Computed values

formula & space group & system & lab value & functional & remark & result \\
\hline
rock-salt ZrN & Fm-3m & (001) surface, 6.9 Å film & - & optB88-vdW & doubtful: it includes the strain energy of another functional's geometry & E$_{surf}$ 1.73 J m⁻² \\
Fe3Si & Fm-3m & (110) surface, 3.9 Å film & - & PBEsol & - & WF 4.84 eV \\
(11$\bar{2}$0) KCaCO$_{3}$F surface & P$\bar{6}$m2 & 12.7 Å thin film & - & PBE+D3 & - & VBM depth below vacuum 5.78 eV \\
Hf$_{4}$ZrSe$_{10}$ & P$\bar{3}$m1 & - & - & r2SCAN+D3(BJ) & - & lattice parameter a 3.752 Å; lattice parameter c 30.96 Å \\
RuTi & - & thin film exposing the (110) face, thickness ≈ 9 Å, Ta substituted for the outermost Ti & - & PBEsol & - & WF 4.80 eV \\
Bi2O2Se & I4/mmm & neutral Bi vacancy, 25-atom cell, from the pure elements & - & SevenNet-0 (machine-learned potential) & - & E$_{f}$ 3.38 eV \\
Ga$_{8}$P$_{3}$As$_{3}$Sb$_{2}$ & Pm & neutral vacancy on the P sublattice (site 3 of 3), relative to the pure elements, supercell of 32 atoms & - & LDA & doubtful: it includes the strain energy of another functional's geometry & E$_{f}$ 3.00 eV \\
(001) rock-salt LuBi surface & Fm$\bar{3}$m & 9.2 Å thin film & - & r²SCAN & - & E$_{surf}$ 0.56 J m⁻² \\
InAuAl$_{2}$P$_{4}$ & Pmm2 & - & - & PBEsol & - & lattice parameter a 3.890 Å; lattice parameter b 7.614 Å; lattice parameter c 5.835 Å \\
(0001) In$_{2}$O$_{3}$ surface & P3$_{1}$21 & 7.4 Å thin film & In2O3 (Ia-3): ionisation energy 8.15 eV & PBEsol & - & VBM depth below vacuum 6.82 eV \\
NiAs-type ZrTe & - & - & volume 22.49 Å³/atom (diffraction) & SevenNet-l3i5 (machine-learned potential) & - & atomic volume 24.2 A^3/atom \\
Ta2O5 & Pmmn & - & Ta2O5 (Pmmm): volume 12.73 Å³/atom (diffraction) & PET-MAD-S 1.6 (machine-learned potential) & - & atomic volume 13.8 A^3/atom \\
SnSiC$_{2}$ & P3m1 & - & - & HSE06@PBE & - & calculated maximum gap around the Fermi energy 1.847 eV; calculated gap between the highest occupied and lowest unoccupied levels 1.847 eV \\
orthorhombic CsPbBr3 & Pnma & (010) surface, 9.3 Å film & - & PBE & - & E$_{surf}$ 0.13 J m⁻² \\
Tl3Br2I & P-6m2 & neutral O interstitial, 24-atom cell, from the pure elements & - & PBEsol & - & E$_{f}$ 0.32 eV \\
SnSi$_{7}$ & P3m1 & neutral vacancy on the Si sublattice (site 7 of 7), cell size N$_{atoms}$ = 32 & - & GFN1-xTB (tight binding) & - & density of states within about 0.4 eV of the Fermi energy 0.235 states/eV per atom \\
CdHgTe2 & R3m & - & - & r²SCAN & - & enthalpy of formation -0.38 eV/atom \\
(110) AgTaS$_{3}$ surface & Cmcm & 9.9 Å thin film & - & PBE & - & calculated band gap 0.24 eV \\
(10$\bar{1}$0) wurtzite AlN surface & - & 8.1 Å thin film & AlN (P63mc): ionisation energy 9.5 eV (air-exposed epitaxial film, unchanged after sputter and anneal, synchrotron ARUPS) & LDA & - & VBM depth below vacuum 5.89 eV \\
Al$_{2}$Ga$_{6}$Te$_{3}$Se$_{3}$S$_{2}$ & Pm & - & - & PBE+D3(BJ) & - & atomic volume 25.8 A^3/atom \\
(010) Pd$_{2}$GeSi surface & Pmc2$_{1}$ & 18.8 Å thin film & - & PBE & - & density of states within about 0.2 eV of the Fermi energy 0.378 states/eV per atom \\
MnP & - & (100) film, about 8 Å thick, with B for the outermost P & - & PBEsol & - & density of states within about 0.2 eV of the Fermi energy 0.724 states/eV per atom; spin polarisation in the vicinity of the Fermi level -22.25 %; highest spin magnetic moment among all atomic sites 2.022 Bohr magnetons \\
Mg5Zn2O7 & C2/m & (001) surface, 13.2 Å film & - & HSE06@PBE & - & EA 2.22 eV \\
PtSSe & - & Se-site P in a sheet, 1/12 substitution & - & PBEsol & - & substitution energy E$_{sub}$ 0.99 eV \\